DFT results

- Mg7Pd2Ag (space group P3m1): HSE06 computed E_gap 0.0 eV
- Nb5IrRh4 (110) surface (space group P4/mmm, no. 123), 8.0 Å slab: HSE06 computed E_gap 0.0 eV
- ScCoBN (space group P4/nmm, no. 129): r²SCAN computed E_gap 0.0 eV
- IrB, film with its surfaces parallel to the (11-20) planes, ~14 Å thick, outermost Ir replaced by Rh: HSE06 computed E_gap 0.0 eV
- Mg4Cu2Zn (0001) surface (space group R-3m, no. 166), 7.0 Å slab: HSE06 computed E_gap 0.0 eV
- ZnSnAsSb (space group Cc, no. 9): HISS+SOC computed E_gap 0.6 eV
- RbFeMo2O8 (10-10) surface (space group P-3, no. 147), 4.9 Å slab: HSEsol (remark: not the ground state) computed E_gap 3.2 eV
- Na4CdAs2 (11-20) surface (space group R-3m, no. 166), 7.7 Å slab: HISS computed E_gap 1.0 eV
- MnCr2O8 (space group P-3, no. 147): mTASK computed E_gap 1.6 eV
- Pb4SnSe2Te3 (space group Imm2), (010) surface, 6.3 Å film: HSE06 computed E_gap 1.4 eV
- Cd3ZnS2Te2 (space group P3m1), (11-20) surface, 10.7 Å film: N12-SX computed E_gap 2.2 eV
- Mg2SeI2 (space group R-3m, no. 166), freestanding sheet, 2-layer: HSE12 computed E_gap 3.8 eV
- MoRuAl4 (space group Cmmm), (010) surface, 12.7 Å film: r²SCAN computed E_gap 0.0 eV
- NbCuAl (100) surface (space group I4mm, no. 107), 8.6 Å slab: r²SCAN computed E_gap 0.0 eV
- TaMoSe4 (space group Pmma, no. 51): HISS computed E_gap 0.0 eV
- LaSF (11-20) surface (space group P-6m2, no. 187), 8.2 Å slab: r²SCAN computed E_gap 2.4 eV; vs measured: bulk LaSF (P4/nmm): optical gap = 2.8 eV (at an unstated temperature)
- InAl4As2Sb3 (space group Cm): HSE06 computed E_gap 1.5 eV
- Ba2SrAg (010) surface (space group Pnma, no. 62), 16.6 Å slab: HSEsol computed E_gap 0.0 eV
- CsMgBi (space group P4/nmm), (100) surface, 10.0 Å film: PBEsol computed E_gap 0.5 eV
- Sc2SbTe (11-20) surface (space group R-3m, no. 166), 8.2 Å slab: HISS computed E_gap 0.0 eV
- BaSr2Bi2 (space group P-3m1): HSE06 computed E_gap 0.9 eV
- Hf3ZrN3 (11-20) surface (space group R3m, no. 160), 6.4 Å slab: HSE12s computed E_gap 0.0 eV
- Ba2Si3O8 (001) surface (space group P21/c, no. 14), 13.9 Å slab: r2SCAN+D4 computed E_gap 2.0 eV
- Cd3Zn2Te5 (100) surface (space group I-4m2, no. 119), 8.9 Å slab: HSE06 computed E_gap 2.3 eV; vs measured: Zn0.40Cd0.60Te (alloy, F-43m): band gap = 1.84 eV (film, 4.5 K, exciton photoluminescence plus binding energy)
- Sr3Al2O6 (space group I4/mmm), (101) surface, 11.0 Å film: r²SCAN computed E_gap 2.8 eV; vs measured: bulk Sr3Al2O6 (Pa-3): band gap = 6.3 eV
- Hf6MoAl (space group I4/mmm, no. 139): HSE06 computed E_gap 0.0 eV
- LaCu2F6 (space group C2/m, no. 12): r²SCAN computed E_gap 0.0 eV
- MgZn2Te3 (space group Cc, no. 9): HSE06 computed E_gap 2.5 eV
- Nb4N5 (space group I4/m), (100) surface, 6.8 Å film: HSE06 computed E_gap 0.0 eV
- RhCo2Pt, film with its surfaces parallel to the (100) planes, ~7 Å thick, outermost Co replaced by Ni: HISS computed E_gap 0.0 eV
- MgTe (space group R-3m), sheet, 3 layers: GW (G₀W₀@r2SCAN) computed E_gap 3.8 eV; vs measured: bulk MgTe (phase not stated): band gap = 3.49 eV
- NaLaSe2 (11-20) surface (space group R-3m, no. 166), 13.0 Å slab: sX-LDA computed E_gap 2.3 eV